Simulation summary

With r²SCAN, we obtain for the hafnium ruthenium titanium nitride HfRuTi2N4 in P4mm, #99 a mean density of states in a window of roughly ±0.2 eV centred on EF of 0.500 states/eV per atom.
Calculations on hexagonal CdTe with GGA-PBEsol yield a calculated smallest valence-to-conduction band gap at the same k-point of 0.684 eV. In experiments on CdTe (P63mc), the band gap is 1.47 eV (film, UV-Vis absorption).
Calculations on half-Heusler LiAlSi (at 5 GPa) with HSE yield a calculated smallest valence-to-conduction band gap at the same k-point of 2.345 eV.
With GGA-PBEsol, we obtain for intermetallic TaNbW2 in P4/mmm, #123 a lowest zone-center optical phonon frequency (negative if imaginary) of 142.7 cm-1, an ab-plane electron-phonon resistivity at 300 K of 4.662 uOhm cm, an e-ph resistivity at 300 K (I ∥ c) of 4.681 uOhm cm, a dimensionless electron–phonon coupling λel-ph of 0.281 and an electron MFP at 300 K of 15.59 nm.
With GGA-PBEsol, we obtain for VRuSi in F-43m a lowest zone-center optical phonon frequency (negative if imaginary) of 205.8 cm-1.
Calculations on intermetallic TaAl in P4/mmm, #123 with GGA-PBEsol yield a volume of 16.4 A^3/atom.
Calculations on wurtzite InN in P63mc, #186 (at 1.5 GPa) with GGA-PBE yield a volume of 16.3 A^3/atom. In the lab, InN (P63mc) at ambient pressure shows a volume of 15.39 Å³/atom (diffraction).
With PBE+SOC, we obtain for L12 NbRh3 a mean density of states in a window of roughly ±0.2 eV centred on EF of 0.602 states/eV per atom and a Fermi velocity averaged over the Fermi surface of 4.981 10⁵ m/s.
Calculations on ferroelectric LiNbO3 in R3c, #161 with GGA-PBEsol yield a unit-cell parameter a of 5.133 Å, a c-axis lattice parameter of 13.81 Å, a crystal density of 4.674 g cm⁻³ and a mean nearest-neighbour distance of 1.917 Å. In experiments on LiNbO3 (R3c), a = 5.148, c = 13.863 Å (hexagonal axes) and the density is 4.7 g/cm³ (single crystal, Li-deficient).
With r²SCAN, we obtain for Hf3WAl2C2 in P3m1 a lowest zone-center optical phonon frequency (negative if imaginary) of 58.47 cm-1.
With PET-MAD-S 1.6 (machine-learned potential), we obtain for face-centered cubic Ir (+3.6% uniaxial strain along [001], other dimensions held) an elastic strain energy of 26.18 meV/atom and a stress along the uniaxial loading direction (positive for tension) of 16.30 GPa.
With LDA, we obtain for face-centered cubic Pt (-0.8% uniaxial strain along [110]) a mean density of states in a window of roughly ±0.2 eV centred on EF of 1.742 states/eV per atom, a Fermi velocity averaged over the Fermi surface of 4.464 10⁵ m/s, a polarization-averaged intraband plasma energy of 9.049 eV, a ρ0λ averaged over transport directions of 3.413 10⁻¹⁶ Ω m², an elastic strain energy of 0.448 meV/atom and a stress along the uniaxial loading direction (positive for tension) of -1.564 GPa. Experimentally, unstrained Pt (Fm-3m) has a plasma energy of 5.15 eV (Drude fit by eye to infrared optical constants).
With GGA-PBEsol, we obtain for CaC2-I in I4/mmm (+3% uniaxial strain along [110]) a volume of 15.7 A^3/atom. In the lab, unstrained CaC2 (P-1) shows a volume of 16.32 Å³/atom (diffraction).
With LDA, we obtain for Ti2CN in P4/mmm, #123 a volume of 9.4 A^3/atom.
With r²SCAN, we obtain for the gallium scandium nitride GaScN2 in R3m, #160 an effective mass of electrons of 0.23 m_e.
Calculations on SrGaGeH in P3m1, #156 with HSE06@PBE yield a calculated band gap of 1.01 eV.